formula & space group & case & theory & remark & result & measured \\
\hline
monoclinic MgSnO₃ (magnesium metastannate) & #12 & - & r2SCANh & - & calculated E_g 3.74 eV & MgSnO3 (phase not stated): optical gap 3.38 eV (film, direct allowed, spray-deposited from 1:1 Mg:Sn solution, annealed at 500 C, Tauc plot) \\
rhombohedral F₆RhSr & #148 & - & HSE06 hybrid DFT & doubtful: it relaxed to a cell whose proportions differ from the given one's by over 8% & bulk modulus K 6 GPa & - \\
tetragonal Cr₅W₃ & #123 & on the lattice of V3Cr5 & r2SCAN meta-GGA & - & near-Fermi-level density of states (DOS, window half-width ≈ 0.2 eV) 0.520 states/eV per atom & - \\
rhombohedral ZnZrF₆ (zinc hexafluorozirconate) & #148 & +1.6% uniaxial strain along [0001] & DFT (PBEsol) & - & average volume per atom 16.3 Å³/atom & - \\
monoclinic Cu₂Na₂O₄Zr & #12 & - & SevenNet-0 (machine-learned potential) & - & formation enthalpy -1.77 eV per atom & - \\
chalcopyrite CuAlSe2 & I-42d & +1% biaxial strain in the (100) plane & SevenNet-0 (machine-learned potential) & - & average volume per atom 22.4 Å³/atom & unstrained CuAlSe2 (I-42d): volume 21.54 Å³/atom (diffraction) \\
TiSiO4 & Cmmm & - & r2SCAN meta-GGA & - & distance from silicon to the furthest atom in its first coordination sphere 1.807 angstrom & - \\
tetragonal GaHf₄Zn & #97 & - & DFT (PBEsol) & - & resistivity ρ at 300 K 43.6 μΩ·cm & - \\
tetragonal Ca₃Se₄Sn & #123 & at 0.5 GPa & r2SCAN+D3(BJ) & - & average volume per atom 25.9 Å³/atom & - \\
monoclinic Ga₂InS₃Sc₆ & #12 & - & MACE-MPA-0 (machine-learned potential) & without LO-TO splitting & top zone-centre optical mode 335 cm-1 & - \\
In3Ga5Se5S3 & P3m1 & at 2 GPa & LAK & - & calculated E_g^dir 1.647 eV & - \\
rhombohedral CuCrSe₂ (copper chromium diselenide) & #160 & at 5 GPa & r2SCAN meta-GGA & - & largest local spin magnetic moment μ_spin 2.999 μ_B & - \\
monoclinic CdHgS₄Zn₂ & #8 & +0.75% uniaxial strain along [010] & GW (G0W0 from HSE06) & - & calculated E_g 2.36 eV & - \\
cubic Ge₃P₄ & #215 & - & DFT (PBEsol) & without LO-TO splitting & top zone-centre optical mode 359 cm-1 & - \\
CdIn2GeN4 & I-42m & - & PET-MAD-S 1.6+D3(BJ) (machine-learned potential) & without LO-TO splitting & top zone-centre optical mode 697 cm-1 & - \\
orthorhombic AsCdPSn & #24 & -2% biaxial strain in the (100) plane & HISS & - & calculated E_g^dir 1.195 eV; strain energy 6.197 meV per atom; mean biaxial stress (tension positive) -1.923 GPa & - \\
orthorhombic PdPtZr₂ & #65 & - & PET-MAD-S 1.6 (machine-learned potential) & - & average volume per atom 18.5 Å³/atom & - \\
monoclinic zinc molybdate & - & +3% uniaxial strain along [001], other dimensions held & LC-ωPBE & - & calculated E_g 9.23 eV & unstrained ZnMoO4 (wolframite, P2/c): band gap 3.22 eV \\
chalcopyrite magnesium germanium arsenide & - & at 3 GPa & Hartree-Fock & - & lowest zone-centre optic mode frequency (negative when imaginary) 101.0 cm-1 & - \\
rhombohedral Br₆MnPt & #148 & - & PBEsol+SOC & not the ground state & calculated E_g 0.57 eV & - \\
Ga3AlP4 & R3m & -2.4% uniaxial strain along [0001], other dimensions held & HSEsol & - & calculated E_g^dir 2.308 eV & - \\
tetragonal NbTa₂ & #139 & - & HSE03+SOC & without LO-TO splitting & top zone-centre optical mode 186 cm-1 & - \\
Sr2ZnCdO2S2 & Cm & - & r2SCAN meta-GGA & without LO-TO splitting & top zone-centre optical mode 528 cm-1 & - \\
tetragonal AlK₂Te₄Tl & #121 & - & DFT-LDA & - & electron effective mass 0.25 m_e & - \\